DFT results

| compound | symmetry | system | measured | theory | remark | result |
|---|---|---|---|---|---|---|
| Cu2ZnTiS4 | No. 31 | - | - | DFT-PBEsol | - | density 4.158 g/cm^3; average nearest-neighbor distance 2.272 Å; lattice parameter along the a axis 7.457 Å; b 6.402 Å; c-axis length 6.166 Å; shortest Cu–X distance (X any atom) 2.257 Å |
| CoRhAl2 | No. 123 | - | - | DFT-PBEsol | - | density 7.325 g/cm^3; average nearest-neighbor distance 2.493 Å; lattice parameter along the a axis 2.910 Å; c-axis length 5.777 Å; Rh-site bond length averaged over the 14 nearest neighbours 2.706 Å |
| NbCo | No. 221 | - | - | DFT-PBEsol | - | density 8.965 g/cm^3; average nearest-neighbor distance 2.634 Å; lattice parameter along the a axis 3.041 Å; Nb-site bond length averaged over the 8 nearest neighbours 2.634 Å |
| wurtzite BP | No. 186 | - | BP (sphalerite, F-43m): density = 2.9 g/cm³ (low-temperature form) | DFT-PBEsol | - | density 3.005 g/cm^3; average nearest-neighbor distance 1.952 Å; lattice parameter along the a axis 3.179 Å; c-axis length 5.275 Å; B-site bond length averaged over the 4 nearest neighbours 1.957 Å |
| CSi2 | No. 8 | - | - | DFT-PBEsol | - | density 2.899 g/cm^3; average nearest-neighbor distance 1.909 Å; lattice parameter along the a axis 14.71 Å; b 3.248 Å; c-axis length 6.732 Å; cell angle beta (conventional cell) 103.7 ° |
| B2 HgMn | - | under uniaxial strain of -0.5% in the [001] direction | - | DFT-PBEsol | - | density 12.55 g/cm^3; average nearest-neighbor distance 2.800 Å; shortest Mn nearest-neighbour distance 2.800 Å; d_max from Mn to its first coordination shell 2.800 Å; avg. transverse strain εT 0.256 % |
| MnSbSe2I | No. 12 | antiferromagnetic order between adjacent (001) planes | - | DFT-r2SCAN | - | density 5.508 g/cm^3; average nearest-neighbor distance 2.691 Å |
| Cd3ZnS4 | Cmmm | - | - | DFT-PBEsol | - | density 5.841 g/cm^3; average nearest-neighbor distance 2.539 Å; lattice parameter along the a axis 7.542 Å; b 10.60 Å; c-axis length 3.777 Å; mean first-shell distance at the S site 2.620 Å |
| Ni3Ag3Ga2 | No. 47 | - | - | DFT-PBE | - | density 9.269 g/cm^3; average nearest-neighbor distance 2.639 Å; lattice parameter along the a axis 3.734 Å; b 3.958 Å; c-axis length 7.747 Å; mean first-shell distance at the Ni site 2.758 Å |
| CuAlCl4 | No. 65 | - | - | DFT-PBEsol | - | density 3.131 g/cm^3; average nearest-neighbor distance 2.334 Å; lattice parameter along the a axis 7.786 Å; b 9.118 Å; c-axis length 3.471 Å; Al-site bond length averaged over the 6 nearest neighbours 2.345 Å |
| CaGa2 | No. 194 | - | a = 4.471, c = 7.392 Å (Guinier powder XRD) | DFT-r2SCAN | - | density 4.726 g/cm^3; average nearest-neighbor distance 2.758 Å; lattice parameter along the a axis 4.445 Å; c-axis length 7.372 Å; Ga-site bond length averaged over the 10 nearest neighbours 3.000 Å |
| Hf3ZrO8 | No. 38 | - | - | DFT-PBE | - | density 9.238 g/cm^3; average nearest-neighbor distance 2.066 Å |
| InAl2Sb3 | No. 156 | - | - | DFT-PBE | - | density 4.611 g/cm^3; average nearest-neighbor distance 2.716 Å; lattice parameter along the a axis 4.490 Å; c-axis length 11.02 Å; Al-site bond length averaged over the 4 nearest neighbours 2.719 Å |
| CdO | P4/nmm | - | CdO (rock-salt, Fm-3m): density = 8.15 g/cm³ | rev-vdW-DF2 | - | density 7.628 g/cm^3; average nearest-neighbor distance 2.274 Å; lattice parameter along the a axis 4.204 Å; c-axis length 3.164 Å; Cd-site bond length averaged over the 4 nearest neighbours 2.274 Å |
| rocksalt VO | No. 225 | - | density = 5.76 g/cm³ (288 to 298 K), a = 4.108 Å (cubic) | DFT (LDA) | - | density 6.508 g/cm^3; average nearest-neighbor distance 2.044 Å; lattice parameter along the a axis 4.088 Å; O-site bond length averaged over the 6 nearest neighbours 2.044 Å |
| Li2MnSnS4 | I-42m | - | Li2MnSnS4 (α, orthorhombic, Pna21): density = 2.981 g/cm³ (X-ray density) | DFT-PBEsol | - | density 3.067 g/cm^3; average nearest-neighbor distance 2.391 Å; lattice parameter along the a axis 5.483 Å; c-axis length 11.38 Å; Li-site bond length averaged over the 4 nearest neighbours 2.413 Å |
| Cd3Bi2 | No. 224 | - | - | DFT-PBEsol | - | density 7.671 g/cm^3; average nearest-neighbor distance 2.983 Å; lattice parameter along the a axis 6.889 Å; Bi-site bond length averaged over the 6 nearest neighbours 2.983 Å |
| CdZnS2 | R3m | - | - | DFT-PBEsol | - | density 4.580 g/cm^3; average nearest-neighbor distance 2.371 Å; lattice parameter along the a axis 3.941 Å; c-axis length 19.56 Å; S-site bond length averaged over the 4 nearest neighbours 2.427 Å |
| FeSi-type MnSi | - | under uniaxial strain of +3% in the [110] direction | unstrained MnSi (FeSi type, P213): density = 5.815 g/cm³ | DFT-PBE | - | density 5.840 g/cm^3; average nearest-neighbor distance 2.299 Å; shortest Si nearest-neighbour distance 2.279 Å; d_max from Si to its first coordination shell 2.883 Å; avg. transverse strain εT -0.639 % |
| InScNiO4 | No. 107 | - | - | DFT-PBEsol | - | density 6.186 g/cm^3; average nearest-neighbor distance 1.931 Å; lattice parameter along the a axis 3.663 Å; c-axis length 11.30 Å; mean first-shell distance at the In site 2.049 Å |
| AgBiO2 | No. 166 | - | - | DFT-PBE | - | density 7.643 g/cm^3; average nearest-neighbor distance 2.158 Å; lattice parameter along the a axis 3.696 Å; c-axis length 19.22 Å; Bi-site bond length averaged over the 6 nearest neighbours 2.415 Å |
| Al2PAs | No. 216 | - | - | DFT-r2SCAN | - | density 3.060 g/cm^3; average nearest-neighbor distance 2.399 Å; lattice parameter along the a axis 11.15 Å |
| ilmenite-type ZnSiO3 | R-3 | - | density = 5.253 g/cm³ (ilmenite, X-ray density, powder X-ray diffraction), a = 4.746, c = 13.757 Å (ilmenite) | DFT-PBEsol | - | density 5.200 g/cm^3; average nearest-neighbor distance 1.819 Å; lattice parameter along the a axis 4.765 Å; c-axis length 13.78 Å; shortest Zn–X distance (X any atom) 1.976 Å |
| Zn4Bi2S | P4/mmm | - | - | DFT-PBE | - | density 6.628 g/cm^3; average nearest-neighbor distance 2.789 Å; lattice parameter along the a axis 5.660 Å; c-axis length 5.564 Å; Bi-site bond length averaged over the 6 nearest neighbours 2.814 Å |
| CaAl2TiO6 | P4/mmm | - | - | DFT-r2SCAN | - | density 4.151 g/cm^3; average nearest-neighbor distance 1.946 Å; lattice parameter along the a axis 3.621 Å; c-axis length 7.260 Å; Ca-site bond length averaged over the 12 nearest neighbours 2.671 Å |
| SnSiTe | P4/nmm | - | - | PBE+D3(BJ) | - | density 6.344 g/cm^3; average nearest-neighbor distance 2.886 Å; lattice parameter along the a axis 3.716 Å; c-axis length 10.40 Å; Sn-site bond length averaged over the 8 nearest neighbours 3.015 Å |
| fcc Ni | - | - | density = 8.9 g/cm³ (fibre) | DFT-PBEsol | doubtful | density 9.373 g/cm^3; average nearest-neighbor distance 2.450 Å; Ni-site bond length averaged over the 12 nearest neighbours 2.450 Å |
| MgCdZnO3 | No. 1 | P1 configuration, 53% heteroatomic pairs | - | DFT-PBEsol | - | density 5.226 g/cm^3; average nearest-neighbor distance 2.002 Å; lattice parameter along the a axis 6.376 Å; b 6.737 Å; c-axis length 8.617 Å |
| KNiF3 | P4/mmm | - | KNiF3 (perovskite, Pm-3m): density = 3.99 g/cm³ | DFT-PBE | - | density 3.811 g/cm^3; average nearest-neighbor distance 2.202 Å; lattice parameter along the a axis 4.078 Å; c-axis length 8.110 Å; Ni-site bond length averaged over the 6 nearest neighbours 2.035 Å |
| Sc2CrSiN4 | No. 187 | - | - | DFT-PBE | - | density 4.102 g/cm^3; average nearest-neighbor distance 1.997 Å; lattice parameter along the a axis 3.646 Å; c-axis length 7.950 Å; Cr-site bond length averaged over the 3 nearest neighbours 2.105 Å |
| Sr2ZrPbO6 | No. 25 | - | - | DFT-PBE | - | density 6.182 g/cm^3; average nearest-neighbor distance 2.187 Å; lattice parameter along the a axis 4.199 Å; b 8.417 Å; c-axis length 4.329 Å; Pb-site bond length averaged over the 5 nearest neighbours 2.139 Å |
| CdSnO2 | No. 11 | - | - | r2SCAN+D3(BJ) | - | density 6.485 g/cm^3; average nearest-neighbor distance 2.114 Å; lattice parameter along the a axis 5.077 Å; b 3.485 Å; c-axis length 7.750 Å; cell angle beta (conventional cell) 100.7 ° |